Al₂Cu (space group P3̄m1), neutral C interstitial, 27-atom simulation cell, Al-rich chemical potentials
functional: r2SCAN
remark: doubtful: it includes the strain energy of another functional's geometry
defect formation enthalpy ΔH_f: 1.51 eV

CdI2-type Se₂Sn
functional: vdW-DF-cx
volume: 25.7 Å³/atom
measured: volume = 25.74 Å³/atom (diffraction)

GaBPAs (space group R3m), neutral B-on-P antisite, 28-atom cell
functional: r2SCAN
density of states N(E) averaged over approximately E_F ± 0.4 eV: 0.145 states/eV per atom

Al₃N₈Ta₃ (space group Pm), neutral missing N atom (site 8 of 8), 42-site supercell
functional: PBEsol
remark: doubtful: the moment doesn't fit the electron count, so bands are partly filled on this k-mesh
net μ_spin per cell: 0.823 Bohr magnetons
highest spin moment of any atom: 0.045 Bohr magnetons

Al₅InN₆ (space group Cm), neutral missing Al atom (site 1 of 5), 36-site supercell
functional: LDA
calculated largest spacing between adjacent energy levels near the Fermi level: 2.147 eV
calculated HOMO-LUMO energy gap ΔE_HL: 0.000 eV

LuAlO3 (space group R3c)
functional: PBEsol
mean high-frequency relative permittivity: 3.992
orientationally averaged refractive index in the long-wavelength limit: 1.998
birefringence (n_e − n_o): -0.043
measured: LuAlO3 (Pnma): refractive index = 1.94 (single crystal, at 365 nm, Ce-activated)

MgNiTe₄ (space group P2₁/c)
functional: PBEsol
a: 6.669 angstrom
cell parameter along the b axis: 6.656 angstrom
c-axis lattice parameter: 6.690 angstrom
density ρ: 6.637 g cm⁻³
average nearest-neighbour interatomic distance: 2.630 angstrom
lattice parameter β (conventional cell): 90.68 °

beta-InSe
functional: WC
remark: doubtful: it includes the strain energy of another functional's geometry
formation energy per atom: -0.48 eV atom⁻¹
measured: InSe (R3m): formation enthalpy = -118 kJ/mol (powder, 298 K, standard enthalpy from Barin's thermochemical tables)